Calculated properties

crystal & symmetry & system & experimental value & theory & remark & result \\
\hline
L12-ordered CoPt3 & - & uniaxial [110] strain of +0.75% & unstrained Co0.25Pt0.75 (Pm-3m): saturation moment per atom 0.7 μB & DFT-r2SCAN & - & net spin moment 0.77 μB/atom \\
CoNi3GeSi3 & R3 & (0001)-plane biaxial strain: -3% & - & DFT-HSE06 & - & computed band gap 0.00 eV \\
rubidium sodium iron hydride Rb2NaFeH6 & P-3m1 & - & - & SevenNet-0 (machine-learned potential) & - & heat of formation -0.21 eV per atom \\
Hf2InSi2 & Immm & - & - & SCAN+rVV10 & - & computed band gap 0.00 eV \\
cesium rhodium chloride Cs3RhCl6 & R-3 & - & - & GW (G₀W₀@HSE06) & - & computed lowest direct band-gap energy E_dir 5.028 eV \\
WAsBi & I4/mmm & - & - & DFT (LDA) & doubtful: it includes the strain energy of another functional's geometry & heat of formation 0.16 eV per atom \\
C6H14AgN4O12 & P-1 & - & - & r2SCAN+D3(BJ) & - & average DOS within approximately ±0.4 eV of the Fermi level 0.084 states/eV per atom \\
FePt2Pd intermetallic & Pmmm & - & - & DFT-PBEsol & - & M_orb for the most magnetic atomic species 0.076 Bohr magnetons; VRH Poisson's ratio 0.338; longitudinal acoustic velocity (polycrystalline average) 4.659 km/s; polycrystalline transverse sound velocity 2.305 km/s; elastic Debye temperature θ_D 318.6 K \\
LiHg2TlO4 & I-42m & - & - & DFT-PBEsol & - & density 9.023 g/cc; average nearest-neighbour interatomic distance 2.080 Å; a-axis length 4.873 Å; c 10.49 Å; average of the 4 shortest interatomic distances from the O site 2.170 Å \\
Hf2ZrS3Te3 & P3m1 & - & - & DFT (LDA) & - & average DOS within approximately ±0.2 eV of the Fermi level 0.266 states/eV per atom \\
magnesium aluminum phosphide MgAl2P2 & P63/mmc & - & - & r2SCAN+D3(BJ) & - & mean atomic volume 19.1 Å^3/atom \\
TaWRuNi5 intermetallic & Amm2 & - & - & vdW-DF-cx & doubtful: it includes the strain energy of another functional's geometry & heat of formation -0.22 eV per atom \\
C14H4S12 & P21 & uniaxial [100] strain of -0.8% & - & DD-r2SCANH & - & computed lowest direct band-gap energy E_dir 2.983 eV \\
Li2HgSnS2Te2 & Ama2 & - & - & PBEsol+D3 & doubtful: it includes the strain energy of another functional's geometry & heat of formation -0.53 eV per atom \\
K4LiCuAsSb & Cm & - & - & DFT-HSE06 & - & computed band gap 1.57 eV \\
Pb2MgSTeSe & Cm & - & - & DFT-r2SCAN & - & heat of formation -0.81 eV per atom \\
Cr4NiGaC2 & P-6m2 & - & - & DFT-PBEsol & - & R(589 nm) 59.54 %; index of refraction at 589 nm 3.368; 589 nm extinction coefficient 3.770; index of refraction at 193 nm 1.657; 193 nm extinction coefficient 2.871 \\
cadmium hexafluorozirconate (CdZrF6) & P-31c & (0001)-plane biaxial strain: -1.5% & - & DFT-HSE06 & - & computed lowest direct band-gap energy E_dir 8.126 eV \\
C5H5Cl3Ti & P21/m & under 0.5 GPa pressure & - & DFT (LDA) & doubtful & electron band mass 3.86 m0 \\
Y2Sc3Ga2N7 & I4mm & - & - & MACE-MPA-0 (machine-learned potential) & without LO-TO splitting & top zone-centre optical mode 673 cm-1 \\
Fe4MnGa5 intermetallic & P4/mmm & - & - & DFT-PBEsol & - & density 8.683 g/cc; average nearest-neighbour interatomic distance 2.484 Å; a-axis length 2.874 Å; c 14.52 Å; average of the 8 shortest interatomic distances from the Mn site 2.564 Å \\
Fe4CoIn2 intermetallic & R-3m & - & - & MACE-MPA-0 (machine-learned potential) & - & lowest zone-centre optic mode frequency (negative when imaginary) 95.82 cm-1 \\
Cs2HAuCl6 & I4/mmm & - & - & DFT-HSE06 & - & heat of formation -1.14 eV per atom \\
Heusler HfNi2Sn & - & - & - & DFT-PBEsol & - & average DOS within approximately ±0.2 eV of the Fermi level 0.527 states/eV per atom; mean Fermi velocity ⟨v_F⟩ 3.990 10⁵ m/s; G_VRH 54.21 GPa; polycrystalline Young's modulus (Hill) 147.1 GPa; second-order elastic constant C11 209.9 GPa; second-order elastic constant C12 152.0 GPa \\